Formula, Symmetry, experiment, Functional, Remark, Volume [Å³ per atom]
L12 Rh₃Sc, -, volume 14.93 Å³/atom (diffraction), optB86b-vdW, -, 14.8
C15 Co₂Zr, -, volume 13.89 Å³/atom (diffraction), optB88-vdW, -, 13.6
NaCl-type terbium(III) nitride, -, volume 15.01 Å³/atom (diffraction), DFT-PBEsol, -, 14.6
rock salt strontium monoselenide, -, volume 30.23 Å³/atom (diffraction), RPBE, -, 32.5
layered lithium cobalt dioxide, "R-3m, No. 166", "volume 8.04 Å³/atom (298 K, diffraction)", BEEF-vdW, -, 8.3
AuGa2, Fm-3m, volume 18.57 Å³/atom (diffraction), DFT-HSE06, -, 19.2
Bi₂CdS₄, "C2/m, No. 12", -, PBE0, -, 25.6
alpha-Li2IrO3, C2/m, -, RPBE, -, 9.6
cubic caesium silver bismuth chloride, -, "volume 31.43 Å³/atom (293 K, diffraction)", r²SCAN+D4, -, 31.2
monoclinic GaTe, C2/m, volume 29.94 Å³/atom (diffraction), PBE+D3, -, 29.6
Heusler InMnNi₂, -, volume 14.01 Å³/atom (diffraction), vdW-DF2, -, 15.1
PdTe2, P-3m1, "volume 23.90 Å³/atom (113 K, diffraction)", optB88-vdW, -, 25.4
Eu3Fe5O12, Ia-3d, volume 12.20 Å³/atom (diffraction), RPBE, -, 12.8
B1 cadmium monoxide, -, volume 12.94 Å³/atom (diffraction), BLYP, -, 14.1
rock salt argentous fluoride, -, volume 14.89 Å³/atom (diffraction), r²SCAN+rVV10, -, 14.6
MnO₄Pb₂, "P-42₁c, No. 114", volume 14.98 Å³/atom (diffraction), LAK, -, 16.0
tungsten(VI) oxytetrafluoride, "P-1, No. 2", WOF4 (C2/m): volume 14.86 Å³/atom (diffraction), vdW-DF2, -, 15.1
hcp hafnium metal, "P6₃/mmc, No. 194", volume 22.35 Å³/atom (diffraction), DFT-r2SCAN, -, 22.2
ClNa₃O₄W, "P4/nmm, No. 129", "volume 16.83 Å³/atom (293 K, diffraction)", revPBE+D3, D3 may have made this false, 16.8
AuCu3-type LuPt₃, -, volume 16.33 Å³/atom (diffraction), "PET-OMat (a learned potential that was trained on PBE), at its own relaxed structure and not DFT's", -, 16.9
monoclinic potassium chlorate(V), "P2₁/m, No. 11", volume 17.05 Å³/atom (diffraction), DFT-r2SCAN, -, 17.0
Bi₄Pb₇Se₁₃, "C2/m, No. 12", "volume 28.80 Å³/atom (300 K, diffraction)", r²SCAN+D3, -, 29.1
cubic trisilicon tetranitride, -, Si3N4 (P63/m): volume 10.42 Å³/atom (diffraction), RPBE, -, 8.6
HoMnO3, P63cm, volume 12.43 Å³/atom (diffraction), AM05, -, 12.0